We ran PBE on PbLa2SnO6 in R3 (remark: doubtful) and found that its hole mass (harmonic mean over directions) is 2.474 m_e.
When MnFe2Ni9 in Cmmm (at 3 GPa) is calculated with r2SCAN, the density of states within about 0.4 eV of the Fermi level is 0.531 states/eV per atom, the spin polarisation near the Fermi level is -45.91 % and the largest spin moment on one atom is 3.584 μB.
We ran PBE on zinc blende AlAs and found that its static dielectric constant is 12. Measurements on it find a static permittivity of 10.06 (300 K, derived from the measured refractive index).
We ran PBE on ordered Hf0.75Zr0.25N in Pm-3m and found that its density is 11.99 g/cm³, its mean distance to the nearest neighbour is 2.278 Å, its lattice constant a is 4.555 Å and its mean distance from the Zr site to its 6 nearest neighbours is 2.278 Å.
We ran HSE03 on cubic PrO2 and found that its magnetic moment is 0.3 μB/atom.
When B2AlN3 in R3 is calculated with PET-OMat-S+D3(BJ) (machine-learned potential), the formation energy is -1.1 eV/atom.
We ran SevenNet-0 (machine-learned potential) on CdIn4As4S in R3m (+0.5% biaxial strain in the (10-10) plane) and found that its volume is 29 Å³/atom.
When La2ScYO6 in P4/mmm is calculated with PBE, the formation energy is -3.2 eV/atom.
When zinc-blende GeC in F-43m (-2% biaxial strain in the (001) plane) is calculated with revPBE+D3(BJ), the energy relative to the unstrained cell is 11.25 meV/atom and the mean in-plane stress, positive in tension is -7.841 GPa.
When ordered Si0.5Ge0.2Sn0.3 in R3m (-1.5% biaxial strain in the (0001) plane) is calculated with GFN1-xTB (tight binding), the volume is 25 Å³/atom.
When TaW in Cmmm (-2.4% biaxial strain in the (100) plane) is calculated with EAM (force field), the energy relative to the unstrained cell is 21.49 meV/atom and the mean in-plane stress, positive in tension is -8.438 GPa.
We ran PBEsol on NaLaTi2O6 in I-42m (-1.2% biaxial strain in the (001) plane) and found that its strain normal to the (001) plane is 0.875 %.
We ran PBEsol on KBiHf2O6 in I-42m and found that its formation energy is -2.8 eV/atom.
When ordered Sn0.125Si0.875 in P-43m (-1% biaxial strain in the (001) plane) is calculated with AM05 (remark: doubtful: the gap is so narrow that the bands may be crossed or inverted), the calculated smallest direct gap is 0.039 eV.
We ran PBE+U on MgBi2CrO6 in R3 and found that its largest spin moment on one atom is 2.770 μB.
When Ta2W3 in C2/m is calculated with MACE-MPA-0 (machine-learned potential), the formation energy is -0.1 eV/atom.